Computed values

Experiment gives unstrained ScVO4 (I41/amd) an optical gap of 3.49 eV (77 K, lowest band of the luminescence excitation spectrum). At the DD-r²SCANH level, scheelite-type ScVO4 in I41/a (+1% biaxial strain in the (001) plane) shows a calculated minimum direct energy gap of 4.322 eV.